Co3Fe4Ni (#229), -1% uniaxial deformation along [111]
functional: PET-OMat-S (machine-learned potential)
energy relative to the unstrained structure: 1.047 meV/atom
applied uniaxial stress (σ > 0 for tension): -2.980 GPa

titanium orthosilicate (#216)
functional: TASK
remark: doubtful
harmonic mean of the directional hole effective masses: 2.171 mₑ

CaF2-type nickel disilicide, -3% uniaxial deformation along [001]
functional: revPBE
V/N: 13.7 Å³ per atom
expt.: unstrained NiSi2 (Fm-3m): volume 13.17 Å³/atom (diffraction)

AlGaIn2N4 (#8), +1% (100) biaxial strain, out-of-plane dimension fixed
functional: PBEsol
harmonic mean of the directional hole effective masses: 0.260 mₑ
energy relative to the unstrained structure: 2.918 meV/atom
mean in-plane stress σ_∥ (positive = tensile): 3.702 GPa

F2Mn2O4Se (#15)
functional: r2SCAN
largest local spin magnetic moment μ_spin: 4.600 μ_B

hexagonal zinc selenide, under biaxial strain of +2% in the (0001) plane
functional: PET-MAD-S 1.6 (machine-learned potential)
energy relative to the unstrained structure: 6.792 meV/atom
mean in-plane stress σ_∥ (positive = tensile): 2.339 GPa

2H-tungsten diselenide, under biaxial strain of -0.5% in the (0001) plane
functional: GW (G0W0 from PBE)
remark: doubtful
calculated bandgap: 1.59 eV
expt.: unstrained WSe2 (2H, P63/mmc): band gap 1.2 eV (bulk, indirect)

AlAsGa3N3 (#156)
functional: PBE
V/N: 14.0 Å³ per atom

Si3Sn (#42), sheared by +5.4% between the [100] and [001] axes
functional: PET-MAD-S 1.6 (machine-learned potential)
lowest zone-centre optic mode frequency (negative when imaginary): 113.2 cm^-1

ThCr2Si2-type LaCo2P2 (I4/mmm)
functional: LDA
mean density of states in a window of roughly ±0.2 eV centred on E_F: 0.789 states/eV per atom
largest local spin magnetic moment μ_spin: 0.001 μ_B
expt.: ordered moment 0.44 μB (tetragonal ThCr2Si2-type, for Co, neutron powder diffraction)

AlB3W (#8)
functional: SevenNet-0 (machine-learned potential)
remark: without LO-TO splitting
highest optical phonon frequency at Γ: 700 cm^-1

LaLuAl2O6 (I-42m)
functional: PBE0@PBE
calculated lowest direct bandgap: 6.354 eV

GeS2Se2Sn, isolated sheet, uniaxial ε = +2% along the shortest lattice translation
functional: HSE06@PBE
ionisation energy: 6.51 eV

AuS2Sb (#99)
functional: r2SCAN+D3(BJ)
calculated bandgap: 0.00 eV

As2GaIn2Sb (#8)
functional: PET-OMat-S (machine-learned potential)
formation energy: -0.19 eV/atom

Ca3PSb (#25), under biaxial strain of -0.75% in the (010) plane
functional: PBE
V/N: 34.6 Å³ per atom

GeTa3C3Sn (R3m)
functional: PET-OMAD-S (machine-learned potential)
formation energy: 0.39 eV/atom

GaN4Y3 (#215)
functional: PBEsol
remark: without LO-TO splitting
highest optical phonon frequency at Γ: 574 cm^-1

InGaSe3, sheet
functional: PBE
average two-dimensional elastic modulus E_2D: 66.05 N/m

4H-silicon carbide, under 6 GPa
functional: PET-MAD-S 1.6 (machine-learned potential)
V/N: 10.1 Å³ per atom
expt.: SiC (R3m) at ambient pressure: volume 10.35 Å³/atom (diffraction)

ClO4Rb (#63)
functional: MACE-MPA-0 (machine-learned potential)
remark: without LO-TO splitting
highest optical phonon frequency at Γ: 1022 cm^-1

wurtzite SiGe (P63mc), at 4 GPa
functional: GFN1-xTB (tight binding)
V/N: 22.1 Å³ per atom

AlGaIn2Sb4 (#25), +2% strain along [010], no Poisson relaxation
functional: LDA
⟨d_NN⟩: 2.701 Å
smallest first-neighbour distance of antimony: 2.664 Å
longest Sb bond length in the first coordination shell: 2.801 Å

Mg3S4Zn (#166), under 6 GPa
functional: PBEsol
effective mass of electrons: 0.33 mₑ

Mn3O8V (#47), under biaxial strain of +0.5% in the (010) plane
functional: MACE-MPA-0 (machine-learned potential)
V/N: 10.1 Å³ per atom

TiSiC2 (P63mc), -3% biaxial strain in the (0001) plane
functional: PET-MAD-S 1.6 (machine-learned potential)
remark: without LO-TO splitting
highest optical phonon frequency at Γ: 843 cm^-1

Sr2IrCoO6 (I4/m)
functional: PBE
V/N: 12.4 Å³ per atom

CrS2Se2V (#156)
functional: rev-vdW-DF2
V/N: 17.8 Å³ per atom

CrN2Zr (#123)
functional: PBE
polycrystalline P-wave velocity: 8.044 km s⁻¹
v_t (polycrystal): 4.747 km s⁻¹
Debye temperature from elastic wave velocities: 706.3 K

gallium selenide, isolated sheet
functional: PBE
E_vac − E_CBM: 4.00 eV

TaNbP2O10 (Pm)
functional: TPSS
harmonic mean of the directional hole effective masses: 2.716 mₑ

HfO9Pb3Ti2 (#99)
functional: LAK
remark: doubtful: it includes the strain energy of another functional's geometry
formation energy: -2.75 eV/atom